DFT results

| formula | symmetry | measured | method | atomic volume [Å3/atom] |
|---|---|---|---|---|
| CaY₂Te₂Se₂ | P2/m, No. 10 | - | GGA-PBEsol | 31 |
| CaF₂ | Pnma, No. 62 | CaF2 (Fm-3m): volume 13.59 Å³/atom (diffraction) | r²SCAN | 12 |
| Te₅S₃ | Pm3̄m, No. 221 | - | GGA-PBE | 27 |
| PrNi₂B₂C | I4/mmm, No. 139 | - | SevenNet-l3i5 (machine-learned potential) | 12 |
| SiGe₃ | P4̄m2, No. 115 | - | AM05 | 23 |
| PbAl₂O₄ | Ama2, No. 40 | volume 14.14 Å³/atom (diffraction) | GGA-PBEsol | 14 |
| LiAsSe₂ | C2/m, No. 12 | LiAsSe2 (Cc): volume 21.74 Å³/atom (100 K, diffraction) | GGA-PBEsol | 20 |
| ZnCd₃Se₄ | P4̄3m, No. 215 | - | r²SCAN+D3(BJ) | 27 |
| φ-AgIn₂ | - | volume 22.17 Å³/atom (diffraction) | PET-MAD-S 1.6 (machine-learned potential) | 23 |
| wurtzite SnC | - | - | PET-OMAD-S (machine-learned potential) | 16 |
| zircon-type HfSiO₄ | - | volume 10.73 Å³/atom (diffraction) | GGA-PBEsol | 11 |
| W₂Se₃S | Cm, No. 8 | - | PBE+D3(BJ) | 19 |
| MgZnSi₂N₄ | Pc, No. 7 | - | PET-OMAD-S (machine-learned potential) | 10 |
| wurtzite ZnO | - | volume 11.90 Å³/atom (298 K, diffraction) | GGA-PBEsol | 12 |
| corundum-type In₂S₃ | - | volume 21.83 Å³/atom (diffraction) | r²SCAN+rVV10 | 22 |
| GaAlP2 | Cm | - | GFN1-xTB (tight binding) | 22 |
| Sc2InAl3N6 | P31m | - | GGA-PBEsol | 12 |
| Ga₂PAs | Pm, No. 6 | - | r²SCAN | 21 |
| YScGaAlN₄ | P2/m, No. 10 | - | GGA-PBEsol | 11 |
| PbGe₄C₅ | R3m, No. 160 | - | PET-OMat-S (machine-learned potential) | 13 |
| CsRbSb₄S₈ | P1, No. 1 | - | GGA-PBE | 31 |
| MnCoAl2 | P4/mmm | - | PET-OMat-S (machine-learned potential) | 12 |
| In3Ga2AlAsN5 | P3m1 | - | PET-MAD-S 1.6 (machine-learned potential) | 15 |
| B3InP2As2 | P1 | - | GGA-PBEsol | 15 |
| Ga₃In₂Sb₅ | R3m, No. 160 | - | SevenNet-0 (machine-learned potential) | 33 |
| Sn₃CGe₂ | P3m1, No. 156 | - | PET-MAD-S 1.6 (machine-learned potential) | 24 |
| Hg2ZnSSe2 | Cm | - | GGA-PBE | 27 |
| SnPtS₂Se₂ | P2/m, No. 10 | - | PBE+D3(BJ) | 22 |
| PbZnS2 | Cm | - | PET-OMAD-S (machine-learned potential) | 24 |
| SiSn | P6̄m2, No. 187 | - | r²SCAN | 27 |
| In | Fm-3m | In (I4/mmm): volume 25.49 Å³/atom (diffraction) | GGA-PBEsol | 25 |
| SnO2 | R32 | SnO2 (P42/mnm): volume 11.91 Å³/atom (diffraction) | GGA-PBE | 27 |